How well do first-principles methods describe LuAgSn (P-62m)?

### Lattice constant c
| source | value | notes |
|---|---|---|
| experiment | 4.425 Å | polycrystal, X-ray diffraction |
| r²SCAN | 4.43 Å | calculated |

### Lattice constant a
| source | value | notes |
|---|---|---|
| experiment | 7.238 Å | polycrystal, X-ray diffraction |
| r²SCAN | 7.267 Å | calculated |